Simulation summary

Q: What does DFT (r2SCAN) give for SrMgZn2F8 (No. 65) (+1.6% biaxial strain in the (001) plane)?
A: The lowest optical phonon frequency at Γ (imaginary shown as negative) is 40.31 cm^-1, the mean electronic dielectric constant ε∞ is 2.182 and the isotropically averaged refractive index n(λ → ∞) is 1.477.

Task: estimate the hybrid DFT (HSE06) result for In2C3N6 (No. 155).
Answer: atomic volume 14 Å3/atom

Task: estimate the DFT (r2SCAN) result for MgSnTeO6 (No. 149).
Answer: mass density 5.756 g/cm3, average nearest-neighbor distance ⟨dNN⟩ 1.977 angstrom, unit-cell parameter a 5.194 angstrom, unit-cell edge length c 4.528 angstrom and average distance from the Mg site to its 6 nearest neighbors 2.180 angstrom

In experiments on TlI (CsCl type, Pm-3m), the zone-centre TO phonon is 52 cm⁻¹.
Task: estimate the DFT-PBEsol result for TlI (Fm-3m) (remark: without LO-TO splitting).
Answer: top zone-centre optical mode 54 cm^-1

Task: estimate the r2SCAN+D3(BJ) result for B4Se4ClF3 (No. 38).
Answer: atomic volume 22 Å3/atom

In the lab, CuSbS2 (orthorhombic chalcostibite, Pnma) shows a highest zone-centre phonon of 332 cm⁻¹ (film, Raman spectroscopy).
Task: estimate the DFT-PBEsol result for chalcostibite copper antimony disulfide (+1.2% biaxial strain in the (100) plane) (remark: without LO-TO splitting).
Answer: top zone-centre optical mode 332 cm^-1

In experiments on TiC (Fm-3m), the volume is 10.13 Å³/atom (diffraction).
Task: estimate the DFT (LDA) result for titanium carbide (No. 187).
Answer: atomic volume 10 Å3/atom

Q: What does HISS give for LiNi2Au9 (No. 164)?
A: The calculated energy band gap is 0.0 eV.

Task: estimate the DFT-PBEsol result for brownmillerite dicalcium aluminate (remark: without LO-TO splitting).
Answer: top zone-centre optical mode 805 cm^-1

Task: estimate the DFT-PBEsol result for RuGaGe (No. 216).
Answer: lowest optical phonon frequency at Γ (imaginary shown as negative) 182.4 cm^-1

Q: What does DFT-PBEsol give for Mn2FePt9 (No. 164)?
A: The bulk elastic modulus is 255 GPa.

Q: What does DFT (r2SCAN) give for YZr4O9 (No. 1) (at 7.5 GPa)?
A: The density of states within about 0.4 eV of the Fermi energy is 0.278 states/eV per atom.

Task: estimate the PET-OMAD-S (machine-learned potential) result for Y3Tl3ZrTe8 (No. 166).
Answer: bulk elastic modulus 29 GPa

Q: What does DFT (r2SCAN) give for yttrium orthovanadate (No. 141) (+1.5% shear strain between [001] and [100])?
A: The lowest optical phonon frequency at Γ (imaginary shown as negative) is 92.26 cm^-1.

Q: What does DFT (LDA) give for CaGeC (No. 129)?
A: The density of states within about 0.2 eV of the Fermi energy is 0.294 states/eV per atom.

Task: estimate the SevenNet-0 (machine-learned potential) result for LaCa4Mg (P4/mmm).
Answer: atomic volume 38 Å3/atom

Q: What does hybrid DFT (HSE06) give for Co2HfGa (P4/mmm) (+3% biaxial strain in the (001) plane)?
A: The lowest optical phonon frequency at Γ (imaginary shown as negative) is 106.0 cm^-1.

Q: What does MACE-MPA-0+D3(BJ) (machine-learned potential) give for ScAlN2 (No. 123) (at 8 GPa)?
A: The atomic volume is 10 Å3/atom.

Task: estimate the r2SCAN+D3(BJ)-ATM result for Sr2ZnO2I2 (C2/m).
Answer: formation energy from the elements -2.3 eV per atom

Q: What does HISS give for InGa5BAs7 (No. 160) (+1.5% uniaxial strain along [0001])?
A: The calculated energy band gap is 0.4 eV.

Q: What does optPBE-vdW give for MgCdS2 (Pc)?
A: The atomic volume is 24 Å3/atom.

Q: What does DFT-PBEsol give for HfSnO4 (No. 65) (-2.25% biaxial strain in the (100) plane)?
A: The atomic volume is 12 Å3/atom.

Task: estimate the hybrid DFT (HSE06) result for Mo3WTe8 (No. 187).
Answer: calculated energy band gap 1.4 eV

Q: What does DFT (r2SCAN) give for Ge2ZrTiO8 (No. 44)?
A: The atomic volume is 10 Å3/atom.

Task: estimate the hybrid DFT (HSE06) result for rutile tantalum dioxide.
Answer: lowest optical phonon frequency at Γ (imaginary shown as negative) 86.41 cm^-1

Task: estimate the DFT-PBEsol result for MgYScHfO6 (R3) (-1.2% biaxial strain in the (0001) plane).
Answer: ε(0) 16

In experiments on TlBr (cubic, Pm-3m), the band gap is 2.64 eV (4.2 K).
Task: estimate the hybrid DFT (HSE06) result for rock-salt TlBr (Fm-3m).
Answer: calculated energy band gap 2.9 eV

Task: estimate the PET-MAD-S 1.6 (machine-learned potential) result for LaYPtZn (No. 38).
Answer: atomic volume 24 Å3/atom

Q: What does rVV10 give for Mn4S3Te (No. 8) (remark: not the ground state; doubtful: it includes the strain energy of another functional's geometry)?
A: The formation energy from the elements is -0.4 eV per atom.

Task: estimate the DFT-PBEsol result for Mo2ZrN (No. 65).
Answer: lowest optical phonon frequency at Γ (imaginary shown as negative) 132.8 cm^-1

Task: estimate the hybrid DFT (HSE06) result for NbCo2Pt (No. 225) (remark: doubtful: the cell is unstable against strain in DFT).
Answer: bulk elastic modulus 209 GPa

Task: estimate the PET-MAD-S 1.6 (machine-learned potential) result for Mg5STe4 (No. 160).
Answer: lowest optical phonon frequency at Γ (imaginary shown as negative) 25.81 cm^-1, orientation-averaged phonon thermal conductivity at 300 K 7.729 W/m-K, lattice contribution to the thermal conductivity normal to the c axis at 300 K 8.684 W/m-K and Tr(κL)/3 at 300 K with zero isotopic mass variance 8.029 W/m-K